Calculated properties

cobalt nickel silicide (Co3NiSi8) [R-3m], (10-10) plane strained biaxially by -2% by PBE => theoretical band gap Eg 0.00 eV
TiRuO4 [P-421m] by PBE (remark: without LO-TO splitting) => highest optical phonon frequency at Γ 701 1/cm
w-BN [P63mc], -1.2% uniaxial strain along [1-100] by PBE => directional harmonic mean hole mass ⟨1/mh*⟩⁻¹ 0.689 m₀, strain energy Es 2.584 meV/atom, uniaxial normal stress (compression negative) -11.19 GPa
Mg3Zn2O5 [R-3m], +1.5% uniaxial strain along [0001] by MACE-MPA-0+D3(BJ) (machine-learned potential) => atomic volume 9.7 A^3/atom
ordered Ba0.5Sr0.5TiO3 [Amm2], lattice fixed to that of BaSrZr2O6 by LDA => theoretical minimum vertical band gap 2.626 eV [measured: Ba0.5Sr0.5TiO3 (alloy, Pm-3m): smallest direct gap 3.96 eV (film, optical transmittance)]
barium lead titanium oxide (BaPbTi2O6) [Pmm2] by PBEsol => theoretical band gap Eg 2.02 eV
Mg3Hf2O7 [Cmc21] by SevenNet-0 (machine-learned potential) => lowest Γ-point phonon frequency excluding acoustic modes (imaginary reported as negative) -64.12 1/cm
Hf2Nb2CrN5 [I4/mmm], -2.4% biaxial strain in the (001) plane by PBEsol => lattice parameter a 3.032 Å, lattice parameter c 22.17 Å, D_calc 10.83 g/cm³, average nearest-neighbor distance 2.115 Å, minimum distance from N to its nearest neighbors 2.045 Å, longest center-to-vertex distance in the N coordination polyhedron 2.358 Å
HfPtS2Se2 [Imm2] by MACE-MPA-0 (machine-learned potential) => atomic volume 22.9 A^3/atom
ordered W0.5Mo0.5S2 [Pm], (001) plane strained biaxially by +0.75% by PBE+D3(BJ) => εs 12.6
K2NiF4-type Sr2ZrO4 by PBE => atomic volume 15.8 A^3/atom
ordered Hg0.5Zn0.5Te [R3m] by Stillinger-Weber (force field) (remark: without LO-TO splitting) => highest optical phonon frequency at Γ 266 1/cm